Calculated properties

| Formula | Space group | System | experiment | Functional | Remark | Result |
|---|---|---|---|---|---|---|
| ordered ZnS0.5Se0.25Te0.25 | Pm | - | - | Stillinger-Weber (force field) | - | lowest optical phonon at the zone centre (negative if imaginary) 76.65 cm⁻¹ |
| MnRuNiGa | I-4m2 | - | - | PBEsol+DMFT | - | largest lasting moment of a d shell in the paramagnet 3.433 μB; largest instantaneous moment of a d shell 3.625 μB |
| δ′-niobium nitride | P63/mmc | at 2.5 GPa | NbN (P63/mmc) at ambient pressure: volume 10.55 Å³/atom (diffraction) | DFT-PBEsol | - | volume 10.3 Å³ per atom |
| Hf3Fe2Ni | P4/mmm | - | - | DFT-PBEsol | - | bulk modulus 179 GPa |
| Ag2MnSnSe4 | I-42m | - | - | r2SCAN+rVV10 | - | largest spin moment on one atom 4.408 μB |
| gallium niobate (GaNbO4) | I-4 | - | - | DFT-PBEsol | doubtful | mean electron effective mass 0.89 electron masses |
| TaVGa2 | Amm2 | - | - | DFT-r2SCAN | - | volume 15.3 Å³ per atom |
| LaZr2Ir2 | I4/mmm | - | - | DFT-HSE06 | - | lowest optical phonon at the zone centre (negative if imaginary) 73.82 cm⁻¹ |